Calculated properties

- A15 SnMo3 (space group Pm-3n, cubic), +0.8% (110) biaxial strain: r2SCAN+SOC mean atomic volume 17 Å3/atom
- Cd5ZnNi4Pd2 (space group I4/mmm, tetragonal), P = 3 GPa: r2SCAN mean atomic volume 15 Å3/atom
- W2Al (space group I4/mcm): PET-MAD-S 1.6 (machine-learned potential) mean atomic volume 15 Å3/atom
- cubic spinel In2CdO4, uniaxial strain ∥ [001]: -1%: PBEsol mean atomic volume 14 Å3/atom; vs experiment: unstrained In2CdO4 (Fd-3m): volume = 13.75 Å³/atom (diffraction)
- Sc3AlB8 (space group P6/mmm): PBEsol mean atomic volume 9 Å3/atom
- TaHfN2 (space group I41/amd, tetragonal): PBEsol mean atomic volume 11 Å3/atom
- AuTa (space group Cmme, orthorhombic), P = 20 GPa: r2SCAN+SOC mean atomic volume 16 Å3/atom
- Ga2InAs3 (space group Imm2, orthorhombic): r2SCAN mean atomic volume 25 Å3/atom
- CuLi2 (space group P4/mmm, tetragonal): PBEsol mean atomic volume 14 Å3/atom
- GaMg2NaO4 (space group I-42m, tetragonal): HSE06 mean atomic volume 12 Å3/atom
- Ga2Ru (space group Fddd, orthorhombic), -1% (100) biaxial strain: r2SCAN-L mean atomic volume 14 Å3/atom
- LaInSe3 (space group Pnma): mBEEF mean atomic volume 27 Å3/atom
- NbScMg2O6 (space group Fm-3m, cubic): r2SCAN mean atomic volume 13 Å3/atom
- MoMgSrBaO6 (space group F-43m, cubic), P = 5 GPa: PBEsol mean atomic volume 12 Å3/atom
- Nb2Li2Se3S (space group P3m1, trigonal): PBEsol mean atomic volume 17 Å3/atom
- CdZnSb4 (space group Pc, monoclinic): LDA mean atomic volume 32 Å3/atom